Simulation summary

When FrHO [Cmc2$_{1}$, No. 36] is calculated with DD-r²SCANH, the computed band gap is 6.3 eV.
We ran HSE06 hybrid DFT on Al$_{3}$Fe$_{2}$Pd [P$\bar{3}$m1, No. 164] and found that its computed band gap is 0.0 eV.
When Al$_{2}$PdPt [P4/mmm, No. 123] is calculated with HSEsol, the computed band gap is 0.0 eV.
When wurtzite MgS [P63mc] is calculated with HSE06 hybrid DFT, the computed band gap is 4.6 eV.
When BaN$_{2}$Ti [I$\bar{4}$2d, No. 122] is calculated with DFT-LDA, the computed band gap is 1.8 eV.
When AlAsSZn [R3m, No. 160] (-3.6% biaxial strain in the (0001) plane, other dimensions held) is calculated with PBEsol+D3(BJ), the computed band gap is 1.3 eV.
When CoRu$_{2}$W [P4/mmm, No. 123] is calculated with PBEsol+DMFT, the computed band gap is 0.0 eV.
When MgZn2S3 [P3m1] (+1% biaxial strain in the (0001) plane, other dimensions held) is calculated with GLLB-SC, the computed band gap is 3.9 eV.
When unstrained CSi (6-layer polytype, P63mc) is measured, the band gap is 3.02 eV (an indirect gap, less the exciton's binding energy, at 4.2 K, by photoluminescence). When CSi [P$\bar{6}$m2, No. 187] (+0.5% uniaxial strain along [11-20]) is calculated with rev-vdW-DF2, the computed band gap is 1.6 eV.
Measurements on unstrained CdSe (hexagonal) find a band gap of 1.75 eV (A valence band). We ran LDA (VWN) on CdSe [P3221] (on the lattice of HgSe) and found that its computed band gap is 0.0 eV.
We ran evGW@r²SCAN on As$_{2}$H$_{2}$K$_{3}$RbZn$_{2}$ [Pm, No. 6] (-3.6% uniaxial strain along [001], other dimensions held) and found that its computed band gap is 3.3 eV.
As measured, IrV3 (A15, Pm-3n) has a band gap of 0 eV (a metal, no gap). When IrV$_{3}$ [Fm$\bar{3}$m, No. 225] is calculated with HSE06 hybrid DFT, the computed band gap is 0.0 eV.